First-principles data

Crystal; Symmetry; Case; Method; Remark; Result; measured
Sr6In2NF; #139; -; r²SCAN; -; bulk modulus K 34 GPa; -
W3MnIr4; #10; -; r²SCAN; -; "shear modulus G 157 GPa; elastic modulus (E) 404 GPa"; -
Ca3LaAs3; #161; -; r2SCAN+rVV10; -; volume per atom 26.1 Å^3/atom; -
ilmenite-type MgGeO3; -; -; r2SCAN+rVV10; -; volume per atom 9.6 Å^3/atom; volume = 9.67 Å³/atom (diffraction)
Zr2NbSi2; #65; -; r²SCAN; -; "calculated density 6.25 g/cm3; energy above the convex hull of competing phases 55 meV/atom; atomisation energy per atom 6.29 eV/atom; electronic density of states at the Fermi level N(E_F) 0.42 per eV per atom"; -
PbGd8O13; #11; -; r²SCAN; -; "weighted surface energy γ̄ (Wulff shape) 0.50 J/m²; Wulff area fraction of the main facet family 63 %; flatness of the Wulff polyhedron 3.27; particle elongation (Gibbs–Wulff construction) 1.22; sphericity of the Wulff shape 0.66; E_f of a 5 nm nanoparticle -3.366 eV/atom"; -
CaWN2; #187; -; r²SCAN; -; volume per atom 11.2 Å^3/atom; -
Nb2Se; #12; -; r²SCAN; -; formation energy per atom -0.60 eV/atom; -
Nb2O5; #18; -; r²SCAN; -; volume per atom 12.4 Å^3/atom; Nb2O5 (C2/c): volume = 11.91 Å³/atom (diffraction)
Ti5Si3C; #193; face: (0 0 1); a learned potential, on slabs that it relaxed and DFT didn't; -; "average surface energy of the equilibrium crystal shape from slabs relaxed with a machine-learned potential rather than DFT 2.49 J/m²; percentage area of the dominant form in the equilibrium habit, from slabs optimised with a machine-learned interatomic potential and not DFT 34 %; flatness of the equilibrium crystal shape from slabs relaxed with a machine-learning potential rather than DFT 1.02; elongation of the Wulff polyhedron based on surface slabs relaxed by a machine-learned force field instead of DFT 1; Wulff shape sphericity (MLIP-relaxed slabs, no DFT relaxation) 0.97; area fraction of {001} facets in the Wulff shape (MLIP-relaxed slabs, no DFT relaxation) 2 %"; -
Cs2Sr2HfTi2O8F2; #42; -; r2SCAN+rVV10; -; formation energy per atom -3.39 eV/atom; -
Na3In2V3O12; #230; -; r²SCAN; -; volume per atom 12.7 Å^3/atom; -
Li3Ag2Al3Se6Br2; #217; -; r2SCAN+rVV10; -; magnetic moment per atom 0.00 μB/atom; -
Na2MgB4C4; #13; -; r2SCAN+rVV10; -; "shear modulus G 114 GPa; elastic modulus (E) 276 GPa"; -
KVO3; #57; -; r²SCAN; -; "shear modulus G 11 GPa; elastic modulus (E) 31 GPa"; -
FeIrAl2; #139; (2 1 3) surface plane; r²SCAN; -; workfunction 4.51 eV; -
Cr4ReB3; #140; (0 0 1) surface plane; r²SCAN; -; γ_surf 2.76 J/m²; -
Si2Se3S; #8; -; HSE; -; computed E_g^dir 3.15 eV; -
Ni3Al2Te2; #166; -; GGA-PBEsol; -; "shear modulus G 31 GPa; elastic modulus (E) 78 GPa"; -
Fe2Co3Al; #164; -; r²SCAN; -; magnetic moment per atom 1.66 μB/atom; -
Sc2CuAs; #63; -; r²SCAN; the magnetic order is undecided; magnetic moment per atom 0.07 μB/atom; -
SrCu2O4; #88; -; HSE; -; "computed E_g^dir 2.34 eV; calculated density 5.52 g/cm3; energy above the convex hull of competing phases 33 meV/atom"; -
MgZr2Ta3C6; #12; slab: large; RPBE; -; "DFT-RPBE adsorption energy E_ads of H -0.38 eV; DFT-RPBE adsorption energy E_ads of S -0.93 eV; DFT-RPBE ΔΔE_ads(H − S) 0.55 eV"; -
LuPa3N4; #129; (1 1 2) surface plane; r²SCAN; -; γ_surf 1.83 J/m²; -
Mg2TiO3; R3m; -; r²SCAN; -; magnetic moment per atom 0.00 μB/atom; -
LaY2Ge2Te; #59; -; r²SCAN; -; volume per atom 26.7 Å^3/atom; -
MnB2; #62; (3 0 1) surface plane; r²SCAN; -; workfunction 4.61 eV; MnB2 (P6/mmm): work function = 4.14 eV (thermionic emission)
NaLi2In4Rh5F30; #147; -; a learned potential, on slabs that it relaxed and DFT didn't; -; "average surface energy of the equilibrium crystal shape from slabs relaxed with a machine-learned potential rather than DFT 0.75 J/m²; percentage area of the dominant form in the equilibrium habit, from slabs optimised with a machine-learned interatomic potential and not DFT 46 %; flatness of the equilibrium crystal shape from slabs relaxed with a machine-learning potential rather than DFT 1.82; elongation of the Wulff polyhedron based on surface slabs relaxed by a machine-learned force field instead of DFT 1; Wulff shape sphericity (MLIP-relaxed slabs, no DFT relaxation) 0.83"; -
ThZnAsN; P63mc; -; r²SCAN; -; bulk modulus K 106 GPa; -
Cs8(SH)4(SeH)3F; Pm; -; r2SCAN+rVV10; -; "depth of the hole polaron level 2.14 eV; hole self-trapping energy 0.87 eV"; -
TiSnMoO7; #14; -; r2SCAN+rVV10; -; bulk modulus K 100 GPa; -
Ag; #162; -; r2SCAN+rVV10; -; "calculated density 10.07 g/cm3; energy above the convex hull of competing phases 72 meV/atom; atomisation energy per atom 3.10 eV/atom; electronic density of states at the Fermi level N(E_F) 0.25 per eV per atom"; Ag (Fm-3m): density = 10.5 g/cm³ (pure), cohesive energy = 2.95 eV per atom (0 K)